DFT results

| crystal | space group | system | method | result | lab value |
|---|---|---|---|---|---|
| BaScTe3 | C2/m | (110) surface, 11.0 Å film | HISS+SOC | computed direct gap Eg,dir 1.964 eV | - |
| zinc perrhenate (ZnRe₂O₈) | P3̄m1 | 2D form, 1 layer | TASK | computed direct gap Eg,dir 4.895 eV | - |
| CdCaBaPAs(100) slab | Cmc2₁ | 8.7 Å film | r2SCAN meta-GGA | computed direct gap Eg,dir 1.103 eV | - |
| ZnCaSbH(112̄0) slab | R3m | 4.3 Å film | r2SCAN meta-GGA | computed direct gap Eg,dir 2.034 eV | - |
| CdAg₂SiS₄(100) slab | I4̄2m | 11.0 Å film | DFT-LDA | computed direct gap Eg,dir 1.206 eV | bulk CdAg2SiS4 (Pmn21): band gap 2.56 eV (powder, diffuse reflectance) |
| strontium magnesium chromium nitride (SrMg₂CrN₄) | Pmn2₁ | - | HISS | computed direct gap Eg,dir 3.489 eV; harmonic mean of the directional hole effective masses 1.657 m_0 | - |
| Si₃Ge₂Sn(100) slab | I4̄m2 | 4.0 Å film, hydrogen-capped | WC | computed direct gap Eg,dir 1.391 eV | - |
| YLuO3 | R3c | - | HSE06 hybrid DFT | computed direct gap Eg,dir 6.058 eV | - |
| Ge₃As₂P | C2/m | - | HSE06+D3(BJ) | computed direct gap Eg,dir 1.096 eV; harmonic mean of the directional hole effective masses 0.303 m_0 | - |
| gold monoiodide (AuI) | C2/m | 2D form, 1 layer | sX-LDA | computed direct gap Eg,dir 2.868 eV | - |
| GaTaO4 | Pbcn | (010) surface, 17.4 Å film | HSE06 hybrid DFT | computed direct gap Eg,dir 4.723 eV | - |
| strontium dioxide (SrO₂) | Immm | (100) slab, 10.5 Å film | HISS | computed direct gap Eg,dir 4.094 eV | - |